First-principles data

Within DD-r2SCANH, CsAuSe3 (C2/c) (+2.4% shear strain between [001] and [010]) is found to have a computed min. direct gap of 1.997 eV.
CsTiO6I (P312) was studied in DFT (LDA), where its computed min. direct gap equals 1.917 eV.
Within DFT-HSE06, CsRb2YI6 (R3) is found to have a computed min. direct gap of 4.728 eV.
Within DFT-PBEsol, ordered Sr0.5Ca0.5S2 (P2/c) is found to have a computed min. direct gap of 1.931 eV.
Within evGW@r2SCAN, Mg3Cd3Se2Te4 (P3m1) is found to have a computed min. direct gap of 2.262 eV.
Within CAM-B3LYP, MgZrIrAl (F-43m) is found to have a computed min. direct gap of 4.446 eV.
Sc3Al2GaN6 (P3m1) was studied in DFT-HSE06, where its computed min. direct gap equals 3.965 eV.
Within DFT-HSE06, Rb2H2Te (C2/c) ((100) in-plane biaxial strain of +0.8%) is found to have a computed min. direct gap of 3.960 eV.
indium(III) phosphate (Cmcm) (fixed BiPO4 cell) was studied in DD-RSH-CAM, where its computed min. direct gap equals 4.739 eV.
Measurements on unstrained MgCu2SiS4 (Pmn21) find an optical gap of 3.2 eV (at an unstated temperature, by diffuse reflectance). Within DFT-r2SCAN, MgCu2SiS4 (Pmn21) ((010) in-plane biaxial strain of -3.6%) is found to have a computed min. direct gap of 2.387 eV.
ordered Cs0.5Rb0.5LiHgSe2 (Cmm2) was studied in RS-DDH, where its computed min. direct gap equals 3.559 eV.
Tl2ZrF6 (P-3m1) (+3% biaxial strain in the (0001) plane) was studied in TASK, where its computed min. direct gap equals 7.372 eV.
Within TPSS, Ga3Al4P7 (I-4m2) (on the lattice of Ga3Al4As7) is found to have a computed min. direct gap of 1.738 eV.
Within DFT-HSE06, TiGe2O6 (P-31m) (fixed ZrGe2O6 cell) is found to have a computed min. direct gap of 3.640 eV.
Within DFT-HSE06, Ca2ScIO6 (R3) is found to have a computed min. direct gap of 4.059 eV.
InAl2P2As (P3m1) was studied in TASK, where its computed min. direct gap equals 2.470 eV.